Compound, Space group, System, Method, Remark, V/N [Å³ per atom], experimental value
In3B5N8, P3m1, -, r²SCAN+D3(BJ)-ATM, -, 11, -
FeSi-type AlPt, -, at 2 GPa, MACE-MPA-0 (machine-learned potential), -, 15, -
Ga4AlAs5 (gallium aluminum arsenide), I-4, -, GFN1-xTB (tight binding), -, 24, -
Ba2HfReO6 (barium hafnium rhenium oxide), P4/mmm, -, SCAN, -, 14, -
AlW2Mo3, Pm, +1% biaxial strain in the (100) plane, EAM (force field), -, 16, -
BaZnSbF, P4/nmm, -, LAK, -, 25, "volume 24.08 Å³/atom (293 K, diffraction)"
intermetallic Ru9Pt, P-6m2, at 1.5 GPa, r2SCAN, -, 14, -
intermetallic Ni3Cu3Sn2, Pm, -, MACE-MPA-0 (machine-learned potential), -, 14, -
tantalum(V) oxide, Pbam, -1.2% biaxial strain in the (010) plane, MACE-MPA-0 (machine-learned potential), doubtful: it relaxed to a cell whose proportions differ from the given one's by over 8%, 17, unstrained Ta2O5 (Pmmm): volume 12.73 Å³/atom (diffraction)
Li8GeO6, P63cm, -1% uniaxial strain along [1-100], PBEsol, -, 9, unstrained Li8GeO6 (P63cm): volume 9.37 Å³/atom (diffraction)
SrFe2HfO6, R32, -, PET-OMat-S (machine-learned potential), not the ground state, 12, -
PbGe4Se3Te2, R3m, +2.4% biaxial strain in the (0001) plane, r2SCAN, -, 27, -
nickel monosilicide, Pmmn, -, WC, -, 11, NiSi (Pnma): volume 12.10 Å³/atom (diffraction)
Zr3HfS2Se6, Pm, -3% uniaxial strain along [010], GFN1-xTB (tight binding), doubtful: it relaxed to a cell whose proportions differ from the given one's by over 8%, 24, -
vanadium mononitride, P63/mmc, -0.5% biaxial strain in the (0001) plane, GFN1-xTB (tight binding), -, 8, "unstrained VN (Fm-3m): volume 8.82 Å³/atom (293 K, diffraction)"
LaAl3O6, P3m1, -, MACE-MPA-0 (machine-learned potential), -, 12, -
ZnSnPAs, Pmm2, -, r2SCAN, -, 24, -
Sn2GeSi, R3m, at 0.5 GPa, PET-OMAD-S (machine-learned potential), -, 27, -
In3AlP4 (indium aluminum phosphide), R3m, -2% biaxial strain in the (0001) plane, PET-OMAD-S (machine-learned potential), -, 23, -
MgO, F-43m, -, PET-OMat-S (machine-learned potential), -, 12, "MgO (Fm-3m): volume 9.35 Å³/atom (300 K, diffraction)"
WTaCSi, R3m, +2% biaxial strain in the (0001) plane, PBE, -, 14, -
Zn2Sn3O8 (zinc tin oxide), C2/m, at 4.5 GPa, PBEsol, -, 12, -
MgZnSe2, P3m1, P3m1 order with 12% unlike pairs, LDA, -, 23, -
ZrTi3O8 (zirconium titanium oxide), Pm, -, rigid-ion Morse (force field), -, 18, -
In4GaP2As3, Imm2, +3% biaxial strain in the (100) plane, PBE, -, 28, -
cubic lanthanum aluminum oxide, Pm-3m, -3% uniaxial strain along [110], PBE, -, 11, unstrained LaAlO3 (Pm-3m): volume 11.11 Å³/atom (diffraction)
lithium chromium diphosphate, P21, -, PBE+U, -, 12, "volume 11.38 Å³/atom (296 K, diffraction)"
Pb4C3Ge, P-4m2, -, SevenNet-0 (machine-learned potential), doubtful: it relaxed to a cell whose proportions differ from the given one's by over 8%, 22, -
Au2AgIn, P-6m2, -, SevenNet-l3i5 (machine-learned potential), -, 20, -
Mg3Cd5O8, Pm, -, MACE-MPA-0 (machine-learned potential), -, 15, -
MgB2CrO6, R-3, -, PBE+U, -, 9, -
Ba2MgS3 (barium magnesium sulfide), P-6, -, SevenNet-0 (machine-learned potential), -, 39, -